Computed values

Hf2ZrTiO8 [P-42m]; DFT-PBE; lattice constant a: 5.079 Å; lattice constant c: 5.092 Å; density: 7.890 g/cm³; mean distance to the nearest neighbour: 2.005 Å; shortest distance from O to its first shell of neighbours: 1.870 Å; longest distance from O to its first shell of neighbours: 2.119 Å
PbSeO3, sheet, +3% biaxial strain in its plane; DFT-PBE; electron effective mass: 1.16 electron masses
PbTi2ZrO6 [P4/mmm]; DFT-PBE; density: 6.813 g/cm³; mean distance to the nearest neighbour: 2.085 Å; lattice constant a: 3.904 Å; lattice constant c: 7.836 Å; mean distance from the Zr site to its 12 nearest neighbours: 2.606 Å
Ni3Pb2Se2 shandite, under biaxial strain of +1.5% in the (10-10) plane, other dimensions fixed; DFT-PBEsol; mean distance to the nearest neighbour: 2.447 Å; shortest distance from Ni to its first shell of neighbours: 2.287 Å; longest distance from Ni to its first shell of neighbours: 2.289 Å
alpha-CuAlCl4, ε_[001] = +0.5%, uniaxial; DFT-PBEsol (remark: without LO-TO splitting); highest zone-center phonon: 501 cm⁻¹
ordered InP0.625As0.375 [Pm]; GFN1-xTB (tight binding) (remark: without LO-TO splitting); highest zone-center phonon: 342 cm⁻¹
Mg6S2Se3Te [P3m1]; DFT (LDA); lowest optical phonon at the zone centre (negative if imaginary): 27.07 cm⁻¹; mean electronic relative permittivity: 4.832; long-wavelength refractive index (mean over directions): 2.198
tetragonal perovskite SrSnO3; rigid-ion Morse (force field); volume: 13.4 Å³ per atom; vs observed: SrSnO3 (Pnma): volume 13.13 Å³/atom (diffraction)
IrAg2CuAl2 [P-4m2]; MACE-MPA-0 (machine-learned potential) (remark: without LO-TO splitting); highest zone-center phonon: 290 cm⁻¹
Ga2AlBAs4 [Pm], ε_[100] = +0.75%, uniaxial; MACE-MPA-0 (machine-learned potential); volume: 21.1 Å³ per atom
ordered Mg0.5Zn0.5O [R-3m]; HSE06@PBE; computed band gap: 4.48 eV; vs observed: Mg0.5Zn0.5O (alloy, P63mc): band gap 4.5 eV (film)
FeCuMn4O8 [F-43m]; DFT-PBE (remark: not the ground state; doubtful: it includes the strain energy of another functional's geometry); formation energy: -1.55 eV per atom
HfTi3O8 [Immm], +0.75% uniaxial strain along [010]; DFT-PBE (remark: doubtful); electron effective mass: 1.06 electron masses
ScCu2 [I4/mmm]; DFT-PBEsol; volume: 14.6 Å³ per atom
orthorhombic K3SbS4; DFT-PBE; longest distance from S to its first shell of neighbours: 2.376 Å
Cu2ZnSnO4 [P4mm], P = 4 GPa; r2SCAN+D3(BJ); density of states within about 0.2 eV of the Fermi level: 0.251 states/eV per atom
WSeO6 [Pmma]; DFT-PBE; density: 5.131 g/cm³; mean distance to the nearest neighbour: 1.779 Å; lattice constant a: 7.425 Å; lattice constant b: 7.352 Å; lattice constant c: 4.255 Å; mean distance from the Se site to its 5 nearest neighbours: 1.825 Å
AgCd [Pm-3m]; DFT-r2SCAN (remark: doubtful); mean Fermi velocity: 15.10 10⁵ m/s
Sn2S3Se [Cm]; HSE06@PBE; computed smallest direct gap: 1.447 eV
NaMn3Fe2O8 [R3m]; PBE+U; largest spin moment on one atom: 4.300 μB
WSi [P-6m2]; PET-OMat-S (machine-learned potential); volume: 14.9 Å³ per atom
HgZnS2 [R3m], on the lattice of HgZnSe2; PET-OMAD-S (machine-learned potential) (remark: without LO-TO splitting); highest zone-center phonon: 259 cm⁻¹
Zn2NCl [P3m1], (0001) plane strained biaxially by -1%; PBE+D3(BJ); volume: 16.3 Å³ per atom
Se [P3121]; PBE+D3(BJ); shear modulus (Hill average): 19.05 GPa; Young's modulus (Hill average): 46.48 GPa; elastic constant C11: 35.88 GPa; elastic constant C12: 9.38 GPa; elastic constant C13: 27.08 GPa; vs observed: shear modulus 6.46 GPa (gray), Young's modulus 24 GPa, C11 18.7 GPa (hexagonal, single crystal, 300 K), C12 7.1 GPa (hexagonal, single crystal, 300 K), C13 26.2 GPa (hexagonal, single crystal, 300 K)